DFT results

Q: What does HSE give for SrPbZr₂O₆ (#25) (-1.6% equibiaxial strain in (010))?
A: The calculated band gap is 4.7 eV.

Task: estimate the r²SCAN result for Pb₂Bi₂Te₅ (#8).
Answer: calculated band gap 0.3 eV

Task: estimate the GGA-PBEsol result for SnW₃O₈ (#148) (lattice fixed to that of Zr₃SnO₈).
Answer: electronic DOS in a window of about ±0.4 eV centered on the Fermi energy 0.393 states/eV per atom

Task: estimate the GGA-PBE result for Zn6SSe5 (Cm).
Answer: mean bond length between the Zn site and its 4 nearest neighbours 2.462 Å

Measurements on InP (F-43m) find a highest zone-centre phonon of 304 cm⁻¹ (at room temperature, by Raman scattering, on a single crystal).
Task: estimate the GFN1-xTB (tight binding) result for zinc-blende InP (F-43m) (-2% biaxial strain in the (001) plane) (remark: without LO-TO splitting).
Answer: highest Γ-point phonon frequency 344 1/cm

Q: What does GGA-PBE give for Mn₂FeTe₃ (#155) (-1.5% equibiaxial strain in (0001))?
A: The volume per atom is 21 Å^3/atom.

Task: estimate the GGA-PBE result for ordered IrPtGe₀.₅Si₁.₅ (#6) (-1% equibiaxial strain in (001)).
Answer: volume per atom 15 Å^3/atom

Task: estimate the GGA-PBE result for VNbO₄ (#65) (+1% uniaxial strain parallel to [010]).
Answer: lattice constant a 6.627 Å, cell length b 6.798 Å, lattice parameter c 2.991 Å, density 5.123 g/cm^3, average nearest-neighbor distance 2.000 Å and shortest center-to-vertex distance in the V coordination polyhedron 1.986 Å